DFT results

Crystal, Symmetry, Case, Theory, Remark, Result, expt.
Tl2NiAsO4, P21, -, PBE+U, -, volume 18.8 Å³/atom, -
K4Ga4SSe7, P3m1, -, PBE+D3(BJ), -, volume 29.4 Å³/atom, -
HfO2, P42/nmc, +1.6% uniaxial strain along [100], DFT-r2SCAN, without LO-TO splitting, highest zone-center phonon frequency 673 cm-1, unstrained HfO2 (P21/c): highest zone-centre phonon 773 cm⁻¹ (Raman scattering)
Li7Mn4IrO12, C2, -, DFT-r2SCAN, -, volume 8.7 Å³/atom, -
calcium dihydride (CaH2), P42/mnm, -, DFT (LDA), -, volume 14.6 Å³/atom, "CaH2 (Pnma): volume 12.25 Å³/atom (150 K, diffraction)"
ZrMo5N6, C2/m, -, DFT-r2SCAN, doubtful: it includes the strain energy of another functional's geometry, formation energy -0.69 eV/atom, -
NaCl-type rubidium chloride, -, -, DFT-PBE, -, mean electron effective mass 0.44 m_e, "electron mass 1 m_e (polaron mass, low magnetic field, approximate, cyclotron resonance)"
Ta3WC2N2, Cm, (100) plane strained biaxially by +1.2%, PET-OMAD-S (machine-learned potential), -, "energy relative to the unstrained cell 6.295 meV/atom; mean in-plane stress, positive in tension 7.573 GPa", -
dhcp Al, P63/mmc, -, EAM (force field), -, volume 16.9 Å³/atom, Al (Fm-3m): volume 16.41 Å³/atom (diffraction)
Hg4Zn4S3Te5, P3m1, +3.6% uniaxial deformation along [1-100], Stillinger-Weber (force field), -, volume 27.4 Å³/atom, -
BaPd2Sb2, P4/mmm, on the lattice of BaPd2As2, DFT-PBEsol, -, density of states within about 0.2 eV of the Fermi level 0.269 states/eV per atom, -
SnSi2O6, C2, -, DFT-r2SCAN, doubtful: it includes the strain energy of another functional's geometry, formation energy -2.52 eV/atom, -
Ge4S2SeTe, Cm, -, rev-vdW-DF2, -, volume 23.6 Å³/atom, -
Hg2STe, P4/mmm, -, DFT-r2SCAN, without LO-TO splitting, highest zone-center phonon frequency 165 cm-1, -
B1 scandium(III) nitride, -, -, DFT (LDA), -, longitudinal speed of sound in a polycrystal 9.974 km/s; transverse speed of sound in a polycrystal 6.170 km/s; elastic Debye temperature 914.5 K, Debye temperature 721 K
FeCo2, P-3m1, -, PET-OMat-S (machine-learned potential), -, volume 11.2 Å³/atom, -
MnFeCoNi, Pmm2, +1.6% uniaxial deformation along [100], DFT-PBEsol, -, lattice constant a 2.514 Å; lattice constant b 3.424 Å; lattice constant c 4.950 Å; density 8.901 g/cm³; mean distance to the nearest neighbour 2.447 Å; shortest distance from Fe to its first shell of neighbours 2.438 Å, -
NiZnInSn, P3m1, -, DFT-PBE, -, density 7.536 g/cm³; mean distance to the nearest neighbour 2.593 Å; lattice constant a 4.242 Å; lattice constant c 5.057 Å; mean distance from the Sn site to its 9 nearest neighbours 2.917 Å, -
Pb3HfZrTiO9, P3m1, -1% biaxial strain in the (0001) plane, revPBE, -, "hole mass (harmonic mean over directions) 0.719 m_e; energy relative to the unstrained cell 2.432 meV/atom; mean in-plane stress, positive in tension -2.754 GPa", -
TaVO5, Cmmm, -, DFT-PBEsol, -, formation energy -2.38 eV/atom, -
Au, Fm-3m, -, DFT-PBE, -, volume 17.9 Å³/atom, "volume 16.88 Å³/atom (293 K, diffraction)"
BaAl2HfO6, P4/mmm, at a pressure of 1.5 GPa, AM05, -, volume 10.4 Å³/atom, -
NaLiTa2S6, Cmmm, -, DFT-PBEsol, -, density of states within about 0.2 eV of the Fermi level 0.185 states/eV per atom, -
BaMnSb2, I4/mmm, -, DFT (LDA), -, largest spin moment on one atom 3.565 μB, "ordered moment 3.95 μB (for Mn, at 4 K, by neutron diffraction, on a single crystal)"